Calculated properties

orthorhombic ZnAuSCl (Pmc2_1) by HSEsol → calculated least direct gap 3.19 eV, calculated band gap with spin-orbit coupling 3.02 eV, density 5.60 g/cm³, energy above competing phases 39 meV/atom
monoclinic gallium telluride (C2/m) by HSE06+D3 → calculated least direct gap 1.57 eV, density 5.74 g/cm³, energy above competing phases -67 meV/atom [expt.: band gap = 1.66 eV (monoclinic layered, photoluminescence), density = 5.44 g/cm³ (monoclinic)]
cubic hafnium(IV) nitride by HSE06 → calculated least direct gap 1.95 eV, calculated band gap with spin-orbit coupling 1.83 eV, density 13.08 g/cm³, energy above competing phases 84 meV/atom [expt.: band gap = 1.8 eV (at an unstated temperature, by x-ray absorption and emission), density = 13.06 g/cm³ (cubic (c-Hf3N4))]
Ba2AlNbO6 (Fm-3m) by HSE06 → calculated least direct gap 4.49 eV
monoclinic CaInGaO4 (P2_1/c) by HSE06 → calculated least direct gap 4.24 eV, density 6.03 g/cm³
hexagonal LuGaO3 (P6_3cm) by HSE06 → calculated least direct gap 4.60 eV, calculated band gap with spin-orbit coupling 4.58 eV, density 8.19 g/cm³, energy above competing phases 14 meV/atom [expt.: LuGaO3 (phase not stated): density = 8.8 g/cm³]
triclinic CdSnGeAsP (P1) by HSE06 → calculated least direct gap 0.88 eV, density 5.65 g/cm³, energy above competing phases 102 meV/atom
ZnAl4ON4 (P63mc) by r2SCAN → calculated least direct gap 3.65 eV
GaP (Cm) by HSE06 → calculated least direct gap 1.89 eV [expt.: GaP (F-43m): smallest direct gap = 2.78 eV (298 K, at zone centre)]
tetragonal CuBe2BS4 (I-4) by HSE06 → calculated least direct gap 3.05 eV
CsNdW2O8 (C2/c) by HSE06 (remark: 4f levels left out) → calculated least direct gap 5.22 eV, calculated band gap with spin-orbit coupling 5.14 eV
monoclinic Zn5(NO3)2(OH)8·2H2O (C2/m) by HSE06 → calculated least direct gap 4.85 eV
rhombohedral gadolinium oxide (R-3c) by HSE06 → calculated least direct gap 5.81 eV, calculated band gap with spin-orbit coupling 5.52 eV [expt.: Gd2O3 (C2/m): optical gap = 5.1 eV (roughly, at an unstated temperature, by electron energy-loss spectroscopy, on a thinned polycrystal); Gd2O3 (Ia-3): band gap = 5.3 eV (approximate)]
LaCuZnAs2 (P3m1) by HSE06 → calculated least direct gap 1.08 eV
trigonal ordered Mg0.5Zn0.5O (P3m1) by r²SCANh → calculated least direct gap 2.85 eV, density 4.31 g/cm³, energy above competing phases 60 meV/atom [expt.: Mg0.5Zn0.5O (alloy, P63mc): band gap = 4.5 eV (film)]
As2Se2O7 (Imm2) by HSE06+D3 → calculated least direct gap 5.31 eV, density 3.82 g/cm³, energy above competing phases 48 meV/atom
paraelectric lithium niobate by HSE06 → calculated least direct gap 4.11 eV, calculated band gap with spin-orbit coupling 3.98 eV, density 4.67 g/cm³, energy above competing phases 32 meV/atom [expt.: LiNbO3 (R3c): smallest direct gap = 4.3 eV (single crystal, 298 K, direct transition), band gap = 4.0 eV (approximate); LiNbO3 (point group 3m, R3c): density = 4.7 g/cm³ (single crystal)]
monoclinic Ti2PoO6 (C2/m) by r²SCANh → calculated least direct gap 3.23 eV, calculated band gap with spin-orbit coupling 1.71 eV, density 6.01 g/cm³, energy above competing phases 14 meV/atom
NASICON-type BaZr4(PO4)6 by HSE06 → calculated least direct gap 6.46 eV
triclinic CuTa3O8 (P-1) by HSE06 → calculated least direct gap 1.98 eV
cubic TiPdPb (F-43m) by HSE06 → calculated least direct gap 1.49 eV
monoclinic lutetium pyrosilicate (P2_1/c) by HSE06 → calculated least direct gap 6.67 eV, calculated band gap with spin-orbit coupling 6.65 eV, density 6.26 g/cm³, energy above competing phases -15 meV/atom [expt.: Lu2Si2O7 (C2/m): optical gap = 7.15 eV (10 K, exciton peak in synchrotron VUV luminescence excitation); Lu2Si2O7 (thortveitite type, monoclinic, C2/m): density = 6.23 g/cm³]
monoclinic PbAs2Po4 (C2/m) by HSE06 → calculated least direct gap 0.35 eV
orthorhombic PbSc2Te4 (Pnma) by HSE06 → calculated least direct gap 1.43 eV, calculated band gap with spin-orbit coupling 0.88 eV, density 6.24 g/cm³, energy above competing phases 25 meV/atom
cubic ordered Ga0.25Al0.75Sb (P-43m) by HSE06 → calculated least direct gap 1.34 eV
Be2SiS4 (P-42m) by HSE06 → calculated least direct gap 3.87 eV
monoclinic beryllium diphosphide (C2/c) by HSE06 → calculated least direct gap 1.64 eV, density 2.51 g/cm³, energy above competing phases -226 meV/atom [expt.: BeP2 (phase not stated): density = 2.49 g/cm³]
monoclinic Li3Ba2NbN4 (C2/c) by HSE06 → calculated least direct gap 3.56 eV, calculated band gap with spin-orbit coupling 3.43 eV, density 4.83 g/cm³, energy above competing phases 4 meV/atom
aluminum arsenide by r2SCAN → calculated least direct gap 2.63 eV [expt.: smallest direct gap = 3.0 eV (300 K)]
ZnSi2O5 (Cccm), no spin by r²SCAN+U → calculated least direct gap 4.94 eV
trigonal HgMn2S3 (P3m1) by HSE06 → calculated least direct gap 1.58 eV
rhombohedral Bi12O17(CO3) (R3) by HSE06 → calculated least direct gap 3.81 eV, density 8.70 g/cm³, energy above competing phases 11 meV/atom